DFT results

Crystal, Symmetry, Case, Theory, Remark, Highest phonon wavenumber at q = 0 (without LO–TO splitting) [cm-1], expt.
antifluorite Mg₂Pb, -, -, PBEsol, without LO-TO splitting, 205, -
Li₂O, Pn-3m, -, r2SCAN, without LO-TO splitting, 751, "Li2O (antifluorite, Fm-3m): highest zone-centre phonon 520 cm⁻¹ (powder, Raman spectroscopy)"
S, P3221, at 1.5 GPa, PBE+D3(BJ), without LO-TO splitting, 449, "S (orthorhombic S8, Fddd) at ambient pressure: highest zone-centre phonon 470 cm⁻¹ (powder, Raman)"
LiGaS₂, R3m, -, SevenNet-0 (machine-learned potential), without LO-TO splitting, 417, -
FeCoPdNi, P4mm, -, EAM (force field), without LO-TO splitting, 276, -
hexagonal diamond (C), -, +1% biaxial strain in the (0001) plane, MACE-MPA-0 (machine-learned potential), without LO-TO splitting, 1219, "unstrained C (diamond, Fd-3m): highest zone-centre phonon 1332 cm⁻¹ (single crystal, Raman)"
Al₂Ru, Fm-3m, on the lattice of Al2Cu, PET-OMAD-S (machine-learned potential), without LO-TO splitting, 339, -
WMo₃S₈, Imm2, -, PET-OMat-S+D3(BJ) (machine-learned potential), without LO-TO splitting, 461, -